tetragonal MnO<sub>10</sub>Sr<sub>4</sub>Ti<sub>2</sub> in I4/mmm, tetragonal was studied in PBE+U, where its lattice constant a equals 3.930 Å and its lattice constant c equals 28.17 Å. Within DFT (LDA), rhombohedral AgSeTeZr in R3m, rhombohedral (at 8 GPa) is found to have a density of states within about 0.2 eV of the Fermi level of 0.558 states/eV per atom and a mean Fermi velocity of 4.427 10⁵ m/s. Within vdW-DF-C09, tetragonal CdCsKSe<sub>2</sub> in P-4m2, tetragonal is found to have a lowest optical phonon at the zone centre (negative if imaginary) of 53.36 cm⁻¹. Within DFT (PBE), HfTi2SiO8 in C2/m is found to have a volume of 10.4 Å³/atom. Within r²SCANh, monoclinic In<sub>6</sub>Se<sub>7</sub> in P2<sub>1</sub>/m, monoclinic (remark: doubtful) is found to have a calculated smallest direct gap of 0.666 eV. Measurements on In6Se7 (P21/m) find a smallest direct gap of 0.77 eV (300 K, microthermoreflectance). Within DFT (r2SCAN), cubic AuNb<sub>3</sub> in Pm-3n, cubic (-3% uniaxial strain along [111]) (remark: doubtful: the average over energy may be far from the value at the Fermi level itself, and can even change the other way) is found to have a density of states within about 0.2 eV of the Fermi level of 1.355 states/eV per atom. Within PET-OMAD-S (machine-learned potential), marcasite-type As<sub>2</sub>Ru is found to have a volume of 16.6 Å³/atom. Experimentally, it has a volume of 16.61 Å³/atom (diffraction). Within DFT (r2SCAN), CaMgS2 in P4/mmm is found to have a hole mass (harmonic mean over directions) of 0.495 m_e. Within DFT (PBEsol), B1 NZr (-1% biaxial strain in the (001) plane) is found to have a volume of 11.6 Å³/atom. When unstrained NZr (Fm-3m) is measured, the volume is 11.99 Å³/atom (diffraction). Within PBE+D3(BJ), the copper aluminum chloride CuAlCl<sub>4</sub> in P2/m, monoclinic is found to have an energy of formation of -1.16 eV/atom. rutile GeO<sub>2</sub> (started as Pnnm) was studied in PBE+D3(BJ), where its volume equals 9.6 Å³/atom. Experimentally, it has a volume of 9.26 Å³/atom (diffraction). Within MACE-MPA-0+D3(BJ) (machine-learned potential), orthorhombic AlGaN<sub>4</sub>Y<sub>2</sub> in Imma, orthorhombic (Imma order with 46% unlike pairs) is found to have an energy relative to the P2/m order of -1.932 meV/atom.